Simulation summary

KFe2As2 (I4/mmm), -1% uniaxial strain along [100]; SevenNet-0 (machine-learned potential); mean atomic volume 20 A^3/atom
BiSeI (bismuth selenoiodide) (Pnma, orthorhombic); PBEsol+D3; mean atomic volume 31 A^3/atom; vs expt.: volume = 32.34 Å³/atom (293 K, diffraction)
B20 RuGe (P213), at 4 GPa; MACE-MPA-0 (machine-learned potential); mean atomic volume 14 A^3/atom
ZrV<sub>4</sub>N<sub>5</sub> (Immm, orthorhombic); PBEsol; mean atomic volume 9 A^3/atom
ordered Zr<sub>0.5</sub>Hf<sub>0.5</sub>S<sub>2</sub> (P-4m2, tetragonal); PW91; mean atomic volume 21 A^3/atom
Ba3SnS5 (I4/mcm), +1% biaxial strain in the (001) plane; PET-OMAD-S+D3(BJ) (machine-learned potential); mean atomic volume 27 A^3/atom
Ga4AlPAs4 (R3m); SevenNet-0 (machine-learned potential); mean atomic volume 23 A^3/atom
ScInYGaN4 (P2/m); PBEsol; mean atomic volume 12 A^3/atom
ZnCdS<sub>2</sub>O<sub>8</sub> (Amm2, orthorhombic); PBEsol; mean atomic volume 12 A^3/atom
PbHfO<sub>3</sub> (lead hafnate) (I4/m, tetragonal); PBEsol; mean atomic volume 17 A^3/atom; vs expt.: PbHfO3 (Pbam): volume = 13.97 Å³/atom (diffraction)
MgPbAl<sub>4</sub>O<sub>8</sub> (F-43m, cubic); MACE-MPA-0 (machine-learned potential); mean atomic volume 11 A^3/atom
Pr<sub>3</sub>PdNi<sub>4</sub>Si (Imma, orthorhombic); PBE; mean atomic volume 19 A^3/atom